DFT results

According to GGA-PBEsol, lead bromide chloride (PbBrCl) [Cmmm] (in the unit cell of CaBrCl) has a computed band gap of 2.08 eV.
According to LAK, Ag₂ZnSiSSe₃ [Cm] ((001) in-plane biaxial strain of -2.4%) has a computed band gap of 1.74 eV.
According to DD-PBE0, C₄Cl₃CoO₄Si [R3] (+1.5% [11-20] uniaxial strain) has a computed band gap of 7.45 eV.
At the r2SCAN0 level, Li₅PTe [P4/mmm] shows a computed band gap of 2.67 eV.
At the HISS level, Y₂Cu₄As₅ [I4/mmm] (+1.6% strain along the [110] axis, no transverse cell relaxation) shows a computed band gap of 0.00 eV.
According to AM05, KAg₃ZrSe₂S₂ [Cmm2] ((001) in-plane biaxial strain of +2%) has a computed band gap of 1.36 eV.
According to QSGW, ordered In₀.₅Al₀.₅As [P3m1] has a computed band gap of 1.73 eV.
At the revPBE0 level, C₆H₅ClN₂O₂ [Pc] (at 1.5 GPa) shows a computed band gap of 2.77 eV.
Experimentally, SnNb2O6 (C2/c) has a band gap of 2.3 eV. At the revTPSS level, foordite tin niobate shows a computed band gap of 1.71 eV.
At the HSE level, cubic potassium metaniobate (+1% [001] uniaxial strain) shows a computed band gap of 2.81 eV.
According to HSE, Fe₃CoN₄ [P-43m] ((001) in-plane biaxial strain of +1.5%) has a computed band gap of 0.00 eV.
At the HSE level, Nb₃CrAl₂Ge₂ [P3m1] (remark: not the ground state) shows a computed band gap of 0.00 eV.